Computed values

According to DFT (PBEsol), monoclinic BaMg2O7Si2 (No. 15) (-2% uniaxial deformation along [100]) has a cell volume per atom of 12.9 Å³ per atom. When unstrained BaMg2O7Si2 (C2/c) is measured, the volume is 13.19 Å³/atom (diffraction). At the r2SCAN meta-GGA level, rhombohedral Cu2Pt3 (No. 166) shows a cell volume per atom of 14.0 Å³ per atom. According to MS-PBEl, Cs2H2Te (C2/c) (-1% biaxial strain in the (010) plane) has a cell volume per atom of 38.0 Å³ per atom. According to DFT (PBEsol), orthorhombic C5GeSi5Sn (No. 25) has a cell volume per atom of 12.5 Å³ per atom. According to MACE-MPA-0 (machine-learned potential), monoclinic Cr7Te8 (No. 12) has a cell volume per atom of 24.1 Å³ per atom. At the r2SCAN meta-GGA level, orthorhombic tritantalum pentanitride (No. 63) (+1.5% uniaxial deformation along [100]) shows a cell volume per atom of 12.9 Å³ per atom. In experiments on unstrained Ta3N5 (Cmcm), the volume is 12.82 Å³/atom (diffraction). At the PET-OMAD-S (machine-learned potential) level, BiTe (Fm-3m) shows a cell volume per atom of 32.6 Å³ per atom. When it is measured, the volume is 33.85 Å³/atom (diffraction). According to DFT (PBEsol), α-PbO2-type germanium(IV) oxide has a cell volume per atom of 9.2 Å³ per atom. As measured, GeO2 (P42/mnm) has a volume of 9.22 Å³/atom (diffraction). According to OFR2, tetragonal Co2Si2Y (No. 139) (external pressure of 10 GPa) has a cell volume per atom of 13.5 Å³ per atom. According to SevenNet-l3i5 (machine-learned potential), monoclinic Co3Pd8 (No. 12) has a cell volume per atom of 14.3 Å³ per atom. According to MACE-MPA-0 (machine-learned potential), orthorhombic CuGe4Lu2Rh (No. 38) (-1% uniaxial deformation along [010]) has a cell volume per atom of 18.3 Å³ per atom. According to rigid-ion Morse (force field), orthorhombic AlBa3O6Sc (No. 63) has a cell volume per atom of 15.7 Å³ per atom. At the DFT (PBEsol) level, hexagonal AsC2SnTa4 (No. 187) (+1.6% biaxial strain parallel to (0001)) shows a cell volume per atom of 14.9 Å³ per atom. According to r2SCAN meta-GGA, rhombohedral Hg2Mg5S4Se3 (No. 160) (+1.5% biaxial strain parallel to (11-20)) has a cell volume per atom of 25.5 Å³ per atom. According to DFT (PBEsol), wurtzite-stannite copper cadmium germanium sulfide (No. 31) (+0.5% biaxial strain parallel to (010)) has a cell volume per atom of 19.5 Å³ per atom. When unstrained Cu2CdGeS4 (Pmn21) is measured, the volume is 19.85 Å³/atom (diffraction). According to r2SCAN meta-GGA, tetragonal IrSi2Ti2 (No. 127) has a cell volume per atom of 14.6 Å³ per atom. According to MACE-MPA-0+D3(BJ) (machine-learned potential), orthorhombic trilead tetraoxide (No. 55) (-1% biaxial strain parallel to (001)) has a cell volume per atom of 16.9 Å³ per atom. Experiment gives unstrained Pb3O4 (P42/mbc) a volume of 18.20 Å³/atom (293 K, diffraction). According to r2SCAN meta-GGA, tetragonal Mo4Ti3 (No. 139) (+0.8% biaxial strain parallel to (001)) has a cell volume per atom of 16.1 Å³ per atom. According to DFT-LDA, tetragonal CuGa2PS2 (No. 119) (+4.5% uniaxial deformation along [001]) has a cell volume per atom of 18.8 Å³ per atom. At the HSE06 hybrid DFT level, burnt lime (-2.4% uniaxial deformation along [110]) shows a cell volume per atom of 13.6 Å³ per atom. Experimentally, unstrained CaO (Fm-3m) has a volume of 13.91 Å³/atom (diffraction). At the r2SCAN meta-GGA level, cubic ordered Hg0.75Zn0.25S (No. 215) (atomic ordering with P-43m symmetry) shows a cell volume per atom of 24.3 Å³ per atom. According to DFT (PBEsol), tetragonal NbPdTa (No. 129) has a cell volume per atom of 16.5 Å³ per atom. At the r2SCAN meta-GGA level, monoclinic Co2NiTi3 (No. 15) shows a cell volume per atom of 13.2 Å³ per atom. At the MACE-MPA-0 (machine-learned potential) level, CSi7 (P-4m2) (-3% uniaxial strain along [110]) shows a cell volume per atom of 17.3 Å³ per atom.